First-principles data

LAK gives Co₂SiGe (Pmc2₁, No. 26) (+0.8% uniaxial strain along [100]) a density of states within about 0.2 eV of the Fermi level of 0.616 states/eV per atom.
GFN1-xTB (tight binding) gives Al4P2AsSb (Pmm2) (at 2 GPa) (remark: without LO-TO splitting) a highest zone-center phonon frequency of 434 cm-1.
PBE predicts that TaNbN₂ (P6̄2m, No. 189) (+3% shear strain between [1-100] and [0001]) has a mean distance to the nearest neighbour of 2.208 Å, a shortest distance from N to its first shell of neighbours of 2.207 Å and a longest distance from N to its first shell of neighbours of 2.268 Å.
r2SCAN predicts that TiVO₄ (I4̄m2, No. 119) (started as F222) has a net magnetic moment of 0.17 μB/atom.
In experiments on NbN (Fm-3m), the shear modulus is 165 GPa (Voigt average of elastic constants measured by neutron scattering), the Young's modulus is 360 GPa (cubic, 298 K), the C11 is 608 GPa (295 K, neutron scattering), the C12 is 134 GPa (295 K, neutron scattering) and the C44 is 117 GPa (295 K, neutron scattering). PBE gives NbN (Fm-3m) a mean Fermi velocity of 8.935 10⁵ m/s, a shear modulus (Hill average) of 122.6 GPa, a Young's modulus (Hill average) of 324.6 GPa, an elastic constant C11 of 636.5 GPa, an elastic constant C12 of 141.4 GPa and an elastic constant C44 of 73.42 GPa.
PBE predicts that Zn₂Ta₂O₇ (Fd3̄m, No. 227) has a mean electron effective mass of 0.28 m_e.
SevenNet-0 (machine-learned potential) gives InSbSe3 (C2/m) (remark: doubtful: it includes the strain energy of another functional's geometry) a formation energy of -0.37 eV/atom.
PBEsol gives a sheet of Sn2Ge2Se5S3 (+2.4% biaxial strain in its plane) a mean electron effective mass of 0.38 m_e.
PBE gives Cu2InGaO4 (P-3m1) (+1.2% biaxial strain in the (0001) plane) a lowest optical phonon at the zone centre (negative if imaginary) of 45.94 cm⁻¹.
PBE gives rock-salt ScN (Fm-3m) (-3% biaxial strain in the (001) plane, other dimensions held) a density of states within about 0.2 eV of the Fermi level of 0.030 states/eV per atom, an energy relative to the unstrained cell of 35.54 meV/atom and a mean in-plane stress, positive in tension of -17.99 GPa.
SCAN gives Co₂PI (P6̄m2, No. 187) (remark: doubtful: it includes the strain energy of another functional's geometry) a formation energy of 0.18 eV/atom.
Experiment gives SiO2 (P42/mnm) an optical gap of 8.75 eV (single crystal, 290 K, optical absorption threshold). PBEsol+D3(BJ) predicts that SiO2 (P6222) has a calculated smallest direct gap of 5.562 eV.
PBEsol gives SnGeSi₂O₈ (Pmmm, No. 47) (+2.4% uniaxial strain along [010], other dimensions held) a mean electron effective mass of 0.28 m_e.
HSEsol gives a sheet of WMo₃O₁₂ (+1% uniaxial strain in its plane, at right angles to a shortest lattice vector) (remark: doubtful) an electron affinity of 8.03 eV.
In the lab, unstrained BaSnO3 (cubic perovskite, Pm-3m) shows a band gap of 2.95 eV (single crystal, optical transmission). PBE+D3(BJ) gives BaSnO3 (Imma) (on the lattice of BaPbO3) a calculated band gap of 0.17 eV.
LAK predicts that SnGe (Pmma, No. 51) (remark: doubtful) has a density of states within about 0.2 eV of the Fermi level of 0.055 states/eV per atom.
PBE gives V₈CrAu₂Al (Pmmm, No. 47) a formation energy of -0.07 eV/atom.
r2SCAN predicts that Si8C5Ge3 (Cm) has a density of states within about 0.4 eV of the Fermi level of 0.090 states/eV per atom.
As measured, unstrained Li2W2O7 (P-1) has an optical gap of 4.03 eV (powder, absorption onset in UV-Vis diffuse reflectance). r2SCAN gives Li₂W₂O₇ (P1̄, No. 2) (-2% biaxial strain in the (001) plane) a calculated smallest direct gap of 4.015 eV.
Experimentally, LiCd (Fd-3m) has a = 6.687 Å (B32 (NaTl type)). PBE gives B32 LiCd a density of 5.187 g/cm³, a mean distance to the nearest neighbour of 2.917 Å, a lattice constant a of 6.736 Å and a mean distance from the Cd site to its 8 nearest neighbours of 2.917 Å.
PET-MAD-S 1.6 (machine-learned potential) predicts that BaTaO₃ (Pm3̄m, No. 221) has a volume of 13.6 Å³/atom.
GLLB-SC gives GaB2N2P (P3m1) a mean electron effective mass of 0.34 m_e.
PBE gives ZrNi2 (Fd-3m) (remark: without LO-TO splitting) a highest zone-center phonon frequency of 323 cm-1.
LDA gives a sheet of BiSbI₆ (+1.6% biaxial strain in its plane) an energy relative to the unstrained cell of 1.919 meV/atom and a mean in-plane stress, positive in tension of 0.302 N/m.
PBEsol predicts that ScCu3Se3 (R-3) (at 15 GPa) has a hole mass (harmonic mean over directions) of 0.284 m_e.
LDA predicts that antiperovskite Sc₃InC (Pm3̄m, No. 221) has a calculated band gap of 0.00 eV.
PBE predicts that Cs₂RbI₃ (I4/mmm, No. 139) (+3% uniaxial strain along [001]) (remark: without LO-TO splitting) has a highest zone-center phonon frequency of 63 cm-1.
HSE06@PBE gives BaZnAsF (P4/nmm, No. 129) a calculated band gap of 0.95 eV.
PBE gives HfVO₄ (P4̄m2, No. 115) (at 20 GPa) (remark: doubtful) a mean distance to the nearest neighbour of 1.973 Å.
optB88-vdW predicts that cubic perovskite YAlO3 (Pm-3m) (remark: without LO-TO splitting) has a highest zone-center phonon frequency of 778 cm-1.
PET-OMAD-S (machine-learned potential) predicts that Hg2SSe (P3m1) (on the lattice of Cd2SSe) has a lowest optical phonon at the zone centre (negative if imaginary) of 17.01 cm⁻¹.
In experiments on unstrained ZnSe0.5Te0.5 (alloy, F-43m), the band gap is 2.12 eV. PBE gives Zn₂SeTe (P3m1, No. 156) (-3.6% uniaxial strain along [0001], other dimensions held) a calculated smallest direct gap of 0.612 eV.